Compound	Symmetry	Case	observed	Theory	Remark	Result
La2Ag2O5	C2/m	-4.5% biaxial strain in the (100) plane	-	r2SCAN	-	density of states within about 0.2 eV of the Fermi level 0.283 states/eV per atom; energy relative to the unstrained cell 44.85 meV/atom; mean in-plane stress, positive in tension -10.92 GPa
CrPt2Ni	P4/mmm	-	-	PBEsol	-	density of states within about 0.4 eV of the Fermi level 1.161 states/eV per atom; spin polarisation near the Fermi level 62.34 %; largest spin moment on one atom 2.531 μB
BaCu2Te2	I4/mmm, #139	-	-	r2SCAN	-	volume 26 Å³/atom
RuSi4P4	P1	-	-	BLYP	-	volume 18 Å³/atom
pyroxene-type BiGaO3	-	+2.4% strain applied along the [001] axis	-	PET-OMAD-S (machine-learned potential)	-	volume 14 Å³/atom
HgPb3S3Se	R3m, #160	-	-	MACE-MPA-0 (machine-learned potential)	without LO-TO splitting	highest zone-center phonon 239 cm-1
Rb2ThAu2Te4	C2/m, #12	-	-	r2SCAN	without LO-TO splitting	highest zone-center phonon 150 cm-1
Ir2CoAl3	P4/mmm, #123	-	-	PBEsol	-	volume 13 Å³/atom
LaAlH6	Fm-3m, #225	-	-	HSE06	-	formation energy -0.1 eV/atom
Mg2NbPd3	P4/mmm, #123	biaxial ε∥ = +1%, (100) plane	-	HSE06	without LO-TO splitting	highest zone-center phonon 284 cm-1
MgSbSe2I	C2/m, #12	+0.8% strain applied along the [100] axis	-	MACE-MPA-0 (machine-learned potential)	-	volume 29 Å³/atom
ZnGaAlSeTe3	P1	-	-	PBEsol	-	volume 28 Å³/atom
ZnNi2Ga	P4/mmm, #123	-	-	PBEsol	-	elastic Debye temperature 387.6 K
Al4P3N	P-43m, #215	-	-	AK13	-	mean electronic relative permittivity 6.493; long-wavelength refractive index (mean over directions) 2.548; birefringence (extraordinary less ordinary index) 0.000
Ba2TeI2	R-3m	-	-	r2SCAN+rVV10	-	lowest optical phonon at the zone centre (negative if imaginary) 40.94 cm⁻¹
Ta2RuN	P-6m2	-	-	PBEsol	-	theoretical band gap 0.0 eV
IrPt4	I4/m, #87	+2% strain applied along the [110] axis	-	r2SCAN	-	lowest optical phonon at the zone centre (negative if imaginary) 88.41 cm⁻¹
Ti2Ag2C	R-3m	-	-	MACE-MPA-0 (machine-learned potential)	-	volume 15 Å³/atom
CaAuAgGe2	I-4m2	-	-	r2SCAN	without LO-TO splitting	highest zone-center phonon 253 cm-1
Sn2PbGe3Te6	P1	-	-	PBEsol	-	formation energy -0.2 eV/atom
Ti2AlCu	P4/mmm, #123	fixed Ti2AlAg cell	-	r2SCAN	-	theoretical band gap 0.0 eV
CdZn4STe4	I-4, #82	-	-	PBE0-1/3	-	theoretical band gap 3.3 eV
NS2	Im-3, #204	-	-	LDA	-	lowest optical phonon at the zone centre (negative if imaginary) -28.05 cm⁻¹
MnGaGe	P4/nmm, #129	biaxial ε∥ = -3.6%, (100) plane	-	r2SCAN	without LO-TO splitting	highest zone-center phonon 285 cm-1
LiSrCuF6	P312, #149	+2.25% strain applied along the [1-100] axis	-	r2SCAN	without LO-TO splitting	highest zone-center phonon 517 cm-1
Au3In	Pm-3m, #221	-	Au3In (Pmmn): volume 17.98 Å³/atom (diffraction)	vdW-DF	-	volume 20 Å³/atom
Ti2GaGe3	Amm2	-	-	r2SCAN+SOC	-	density of states within about 0.2 eV of the Fermi level 0.305 states/eV per atom
Mg2Hg3Se3Te2	R3m, #160	biaxial ε∥ = +1.5%, (0001) plane	-	PBEsol+D3(BJ)	-	volume 30 Å³/atom
cubic perovskite CsCaBr3	Pm-3m	-0.5% uniaxial strain along [001]	-	r2SCAN+D3(BJ)	-	volume 36 Å³/atom
AgCl3	R-3m, #166	-	-	HSE06	-	volume 28 Å³/atom
SrAuZnGa2	I-4m2, #119	-	-	HSE06	-	theoretical band gap 0.0 eV
ZnCd2HgSe4	Cm, #8	-	-	r2SCAN	-	electron effective mass 0.07 m_e